r2SCAN gives Zr2AgZn in P4/mmm (remark: without LO-TO splitting) a highest zone-center phonon of 183 cm-1.
SevenNet-0 (machine-learned potential) gives Ir2PdLi3 in Cmmm (remark: without LO-TO splitting) a highest zone-center phonon of 479 cm-1.
r2SCAN predicts that strontium hafnium selenide in P-1 (remark: without LO-TO splitting) has a highest zone-center phonon of 224 cm-1.
PBEsol gives Ta2RhCo in P4/mmm (remark: without LO-TO splitting) a highest zone-center phonon of 208 cm-1.
HSE06 gives ordered CGe0.5Si4.5 in P3m1 (remark: without LO-TO splitting) a highest zone-center phonon of 756 cm-1.
PBEsol predicts that GdOH in P4/nmm (remark: without LO-TO splitting) has a highest zone-center phonon of 1206 cm-1.
r2SCAN gives Au4In7Pd in P-43m (remark: without LO-TO splitting) a highest zone-center phonon of 157 cm-1.
PBEsol gives NbNi6Ga in P-6m2 (remark: without LO-TO splitting) a highest zone-center phonon of 284 cm-1.
PBEsol gives PNO in I2_12_12_1 (remark: without LO-TO splitting) a highest zone-center phonon of 1255 cm-1.
r2SCAN gives ordered Ge0.25Si0.75 in R-3m (remark: without LO-TO splitting) a highest zone-center phonon of 500 cm-1. When Ge0.25Si0.75 (diamond-type random alloy, Fd-3m) is measured, the highest zone-centre phonon is 502 cm⁻¹ (film, 300 K, Raman scattering).
SevenNet-l3i5 (machine-learned potential) predicts that SrBi2S6 in P-31m (-1% uniaxial strain along [1-100]) (remark: without LO-TO splitting) has a highest zone-center phonon of 266 cm-1.
HSE06 predicts that Rb2CdF2Br2 in I4/mmm (on the lattice of Rb2CdF2Cl2) (remark: without LO-TO splitting) has a highest zone-center phonon of 287 cm-1.
HSE06 gives CaSnAs2O8 in C2/m (remark: without LO-TO splitting) a highest zone-center phonon of 968 cm-1.
PET-OMAD-S (machine-learned potential) gives ZnInAsSe in R3m (remark: without LO-TO splitting) a highest zone-center phonon of 232 cm-1.
r2SCAN gives Sr3Al2As4 in C2/c (remark: without LO-TO splitting) a highest zone-center phonon of 346 cm-1.
PBEsol predicts that SrZn2F6 in P-31m (+1% uniaxial strain along [1-100]) (remark: without LO-TO splitting) has a highest zone-center phonon of 437 cm-1.
r2SCAN predicts that BaCuF4 in P4/mbm (remark: without LO-TO splitting) has a highest zone-center phonon of 493 cm-1.
PBEsol predicts that Sc2AuAg3 in P4mm (remark: without LO-TO splitting) has a highest zone-center phonon of 229 cm-1.
WC predicts that MoPt2-type VPt2 (+2% biaxial strain in the (001) plane) (remark: without LO-TO splitting) has a highest zone-center phonon of 204 cm-1.
r2SCAN predicts that ordered Sr0.5Ca0.5Br in R-3m (remark: without LO-TO splitting) has a highest zone-center phonon of 154 cm-1.
PET-MAD-S 1.6 (machine-learned potential) gives NaGaIn2I6 in R-3 (remark: without LO-TO splitting) a highest zone-center phonon of 145 cm-1.
SevenNet-l3i5 (machine-learned potential) gives Hf2GaC in R-3m (+1.5% uniaxial strain along [11-20], other dimensions held) (remark: without LO-TO splitting) a highest zone-center phonon of 496 cm-1.
PBEsol predicts that ThOsH6 in R-3m (remark: without LO-TO splitting) has a highest zone-center phonon of 2046 cm-1.
r2SCAN gives NiB in Cmcm (+2.25% shear strain between [100] and [010]) (remark: without LO-TO splitting) a highest zone-center phonon of 796 cm-1.